Computed values

According to PET-OMat-S (machine-learned potential), hexagonal Al2AuCuO4 [P-6m2] (1/1 SL) has a volume of 10.8 Å³/atom.
According to PBEsol, PdGa [Pm-3m] has a volume of 14.4 Å³/atom. Measurements on PdGa (P213) find a volume of 14.68 Å³/atom (295 K, diffraction).
According to r²SCAN, trigonal Pd4Se5Te3 [P3m1] has a volume of 21.9 Å³/atom.
According to PET-MAD-S 1.6 (machine-learned potential), orthorhombic AlN3Sc2 [Immm] has a volume of 10.3 Å³/atom.
At the r2SCAN+D3(BJ) level, CuAu-ordered Ga2AsP [P-4m2] shows a volume of 21.4 Å³/atom.
According to rSCAN, orthorhombic Ge5Si [Imm2] has a volume of 22.5 Å³/atom.
At the LDA level, rhombohedral GeSY2 [R-3m] shows a volume of 21.8 Å³/atom.
According to HSE06, orthorhombic HfIr4Ti3Y2 [C222] (ε_[100] = -1.6%, uniaxial) has a volume of 19.6 Å³/atom.